According to r2SCAN, triclinic As3 Ba4 I3 Ra2 (P$\bar{1}$) (remark: doubtful) has an electron effective mass of 0.46 m_e.

At the MS2 level, trigonal Lu2 S1 Se3 Tl2 (P3m1) shows a calculated smallest direct gap of 2.411 eV.

According to PBEsol, rhombohedral Ba2 Co1 Ga1 (R3m) (under uniaxial strain of +1% in the [11$\bar{2}$0] direction, other dimensions fixed) has a density of states within about 0.2 eV of the Fermi level of 1.170 states/eV per atom, an energy relative to the unstrained cell of 0.374 meV/atom and a uniaxial stress, positive in tension of 0.330 GPa.

At the HSE06+D3 level, trigonal Cl1 P1 Se1 (P3m1) shows a density of 3.634 g/cm³, a mean distance to the nearest neighbour of 2.511 Å, a lattice constant a of 3.552 Å, a lattice constant c of 6.081 Å and a mean distance from the P site to its 6 nearest neighbours of 2.533 Å.

According to HSE06, hexagonal Ni1 Rh1 Y1 (P$\bar{6}$m2) (at the lattice parameters of YNiCu) has a magnetic moment of 0.02 μB/atom.

At the vdW-DF2 level, antiperovskite Sr$_{3}$PbO (Pm$\bar{3}$m) (+1% equibiaxial strain in (110)) shows an energy relative to the unstrained cell of 1.521 meV/atom and a mean in-plane stress, positive in tension of 0.885 GPa.

According to EAM (force field), orthorhombic Co2 Pd3 Pt3 (Fmmm) has a volume of 13.9 Å³/atom.

According to r2SCAN, SiS2 (Pnnm) has a volume of 17.1 Å³/atom. Experimentally, SiS2 (I-42d) has a volume of 21.34 Å³/atom (diffraction).

According to PBEsol, KTlS (P3m1) has a bulk modulus of 18 GPa.

At the PBEsol level, InAlP2 (Pmn21) shows a lowest optical phonon at the zone centre (negative if imaginary) of 53.11 cm⁻¹, a mean lattice thermal conductivity at 300 K of 26.89 W/(m K) and a mean lattice thermal conductivity at 300 K with a single isotope of each element of 26.96 W/(m K).

According to MACE-MPA-0 (machine-learned potential), rhombohedral Co1 Cr1 O3 (R$\bar{3}$) has a shear modulus (Hill average) of 85.83 GPa, a Young's modulus (Hill average) of 218.8 GPa, a Poisson's ratio (Hill average) of 0.275, a longitudinal speed of sound in a polycrystal of 7.152 km/s, a transverse speed of sound in a polycrystal of 3.987 km/s and an elastic Debye temperature of 618.1 K.

At the HISS level, tetragonal As3 Hf2 Pb1 (P$\bar{4}$m2) shows a volume of 20.6 Å³/atom.

At the r2SCAN level, BiVO4 (C2/m) shows a formation energy of -2.05 eV/atom.

According to r²SCAN+SOC, Tl2Se (P-3m1) has a volume of 32.5 Å³/atom.

According to PBEsol, trigonal Ag1 Cl6 Cu1 (P312) (remark: without LO-TO splitting) has a highest zone-center phonon of 265 cm-1.

At the PBEsol level, tetragonal Ge3 Pt1 Sr1 (I4mm) (remark: without LO-TO splitting) shows a highest zone-center phonon of 223 cm-1.